DFT results

| compound | symmetry | system | functional | result | experiment |
|---|---|---|---|---|---|
| Rb₂AgAuI₆ | I4/mmm, no. 139 | - | r2SCAN+rVV10 | formation enthalpy -0.77 eV atom⁻¹ | - |
| Ruddlesden-Popper Ba₂SnO₄ | - | - | HSE06 | magnetization M 0.00 μB/atom | - |
| Ce₂(CN₂)N₂ | C2/m, no. 12 | no spin | r2SCAN+rVV10 | D_calc 5.86 g cm⁻³; E_coh per atom 6.29 eV atom⁻¹ | - |
| YRhIrSi₂ | P4/nmm, no. 129 | - | r2SCAN | formation enthalpy -1.18 eV atom⁻¹ | - |
| AgAs₂O₆ | C2/c, no. 15 | - | r2SCAN | formation enthalpy -1.05 eV atom⁻¹ | - |
| KFe₂Ni₂As₄ | Pmma, no. 51 | - | r2SCAN | formation enthalpy -0.24 eV atom⁻¹ | - |
| Sr2MgPd2 | Immm | - | r2SCAN | magnetization M 0.00 μB/atom | - |
| Ba₂CuO₂I₂ | P2₁/m, no. 11 | - | r2SCAN+rVV10 | D_calc 5.58 g cm⁻³; energy relative to the most stable decomposition products 57 meV/atom; E_coh per atom 4.41 eV atom⁻¹ | - |
| W₅Pd₄Si₄ | I4/m, no. 87 | - | PBE | V/N 14.9 Å³ per atom | - |
| Sr₂CrCl₆ | C2, no. 5 | - | r2SCAN+U | D_calc 2.54 g cm⁻³; energy relative to the most stable decomposition products 53 meV/atom | - |
| MnCrAsO₆ | P4₂nm, no. 102 | - | r2SCAN+U | magnetization M 0.00 μB/atom | - |
| LiSc₂Al₃ | P6₃/mmc, no. 194 | - | PBE | theoretical energy band gap 0.00 eV | - |
| RbScS2 | R-3m | start: r²SCAN | G₀W₀@r2SCAN | minimum over k of Ec(k) − Ev(k) in r2SCAN-based G0W0 4.39 eV; Eg,dir − Eg (G0W0 on r2SCAN) 0.92 eV | - |
| FeGaO2F2 | I41md | - | r2SCAN+U | V/N 10.8 Å³ per atom | - |
| LaPtIn₄ | P4/mmm, no. 123 | - | r2SCAN | magnetization M 0.00 μB/atom | - |
| VFeCoBe | R-3m | - | PBEsol | D_calc 7.30 g cm⁻³; density of states at the Fermi level 0.09 per eV per atom | - |
| Zr2CoH5 | I4cm | - | PBE | V/N 8.4 Å³ per atom | Zr2CoH5 (P4/ncc): volume 8.40 Å³/atom (diffraction) |
| LiBaAs | P6₃/mmc, no. 194 | - | PBE | magnetization M 0.00 μB/atom | - |
| BiCdO₂Br | C2/m, no. 12 | - | r2SCAN | V/N 20.2 Å³ per atom | - |
| KCoO₂ | P4/nmm, no. 129 | - | r2SCAN+rVV10 | formation enthalpy -1.50 eV atom⁻¹ | - |
| BaTiS₃ | P6₃mc, no. 186 | - | HSEsol | theoretical energy band gap 0.58 eV | BaTiS3 (quasi-1D hexagonal, P63cm): band gap 0.35 eV (polarised infrared transmission) |
| CrIr₃ | P6₃/mmc, no. 194 | no spin | r2SCAN | V/N 13.5 Å³ per atom | - |
| Ag₂MgO₄ | P1̄, no. 2 | - | r2SCAN | magnetization M 0.00 μB/atom | - |
| CsAgMnF6 | Imma | - | r2SCANh | theoretical energy band gap 0.00 eV | - |
| Li3CdGaS4 | I-4 | - | HSEsol | theoretical energy band gap 3.27 eV | - |
| Mo3S3Br | R-3 | - | r2SCAN | shear modulus 18.6 GPa; Young's modulus of elasticity 48.8 GPa | - |
| LiCoRuO4 | Imma | - | the learned potential PET-OMATPES, at its own relaxed structure and not DFT's | MLIP-relaxed volume 9.96 Å³ per atom; formation energy from a machine learning potential at its own optimized geometries -1.427 eV atom⁻¹; MLIP energy above competing phases (MLIP-relaxed structures) 67 meV/atom | - |
| wurtzite InN | P63mc | - | r2SCAN | formation enthalpy -0.10 eV atom⁻¹ | formation enthalpy -0.0881 eV/atom |
| SrCaCuO3 | Imm2 | - | r2SCAN | D_calc 4.92 g cm⁻³; energy relative to the most stable decomposition products 20 meV/atom; E_coh per atom 5.06 eV atom⁻¹ | - |
| AlVN₂ | P6₃/mmc, no. 194 | - | r2SCAN | shear modulus 266 GPa; Young's modulus of elasticity 621 GPa | - |
| MnCoRuSb | F4̄3m, no. 216 | - | r2SCAN | formation enthalpy -0.18 eV atom⁻¹ | - |
| CsVCl3 | P63/mmc | - | r2SCAN+rVV10 | maximum local moment m_max 2.37 μ_B; μ_0M_s 0.00 T; magnetic energy difference ΔE = E_other − EFM (lowest-energy other order) -163 meV per magnetic atom | ordered moment 1.97 μB (CsNiCl3 type, for V) |